Crystal & Symmetry & Case & experiment & Method & Result \\
\hline
caesium silver bismuth chloride double perovskite & - & - & optical gap 2.5 eV (from a Tauc plot for an indirect gap, at an unstated temperature, by diffuse reflectance, on a single crystal) & mBEEF & calculated band-gap energy 2.34 eV \\
ScGeSbTe$_4$ & R3m & - & - & r²SCAN+rVV10 & lowest zone-center optical phonon frequency (negative if imaginary) 33.29 cm⁻¹ \\
AgCu$_2$Ti & I$\bar{4}$m2 & - & - & PBEsol & θ$_D$ from elastic constants 315.3 K \\
Zn$_2$SnSiN$_4$ & I$\bar{4}$ & -2% biaxial strain in the (001) plane & - & r²SCAN+D3(BJ) & calculated direct gap E$_g$,dir 2.020 eV \\